First-principles data

With PBEsol, we obtain for TiSi (P21/m) a DOS within ~0.4 eV of E_F of 0.458 states/eV per atom.
With PBEsol, we obtain for SnGe₇ (#115) (remark: without LO-TO splitting) a top zone-centre optical mode of 269 cm-1. Experiment gives Ge0.875Sn0.125 (alloy, diamond cubic, biaxially strained, Fd-3m) a highest zone-centre phonon of 295 cm⁻¹ (film, 125 K, Raman spectroscopy).
With r²SCAN, we obtain for powellite (CaMoO₄) a heat of formation of -2.8 eV atom⁻¹. When it is measured, the formation enthalpy is -369.5 kcal/mol (298 K).
With PBEsol, we obtain for Cu₂SnSiAs₄ (#121) an incompressibility of 76 GPa.
Calculations on Ba₃MoO₆ (#12) with AM05 yield a calculated VBM–CBM gap of 2.0 eV.
With HSE06, we obtain for K₄Ca₂Cd₂BiSb₃ (#42) a mean Bi–neighbor distance (4 nearest neighbors) of 3.124 Å.
Calculations on WMoSiGe₃ (#8) with HSE06 (remark: without LO-TO splitting) yield a top zone-centre optical mode of 364 cm-1.
Calculations on PtNi2Ga (P4/mmm) with LAK (remark: doubtful: it includes the strain energy of another functional's geometry) yield a heat of formation of -0.4 eV atom⁻¹.
With r²SCAN, we obtain for Zr₅Cd (#123) a DOS within ~0.2 eV of E_F of 1.110 states/eV per atom, a direction-averaged Drude plasma frequency of 3.923 eV, an intraband plasma frequency ω_p (E ∥ ab) of 4.198 eV, a ρ × λ (directional average) of 12.73 10⁻¹⁶ Ω m², a (ρλ)_ab of 10.64 10⁻¹⁶ Ω m² and a ρ_0 × λ (∥ c) of 21.00 10⁻¹⁶ Ω m².
Calculations on Y₆NiPdAg₄ (#12) with AM05 (remark: doubtful: it includes the strain energy of another functional's geometry) yield a heat of formation of -0.4 eV atom⁻¹.
Calculations on Cd2Ge (Fm-3m) with LDA yield a mean atomic volume of 22 Å³ per atom.
With r²SCAN, we obtain for Ti3NbCN3 (R3m) an ab-plane electron-phonon resistivity at 300 K of 23.93 μΩ cm, a c-axis resistivity due to electron-phonon scattering at 300 K of 41.77 μΩ cm, an electron-phonon coupling constant λ of 0.788 and an electron MFP at 300 K of 3.249 nm.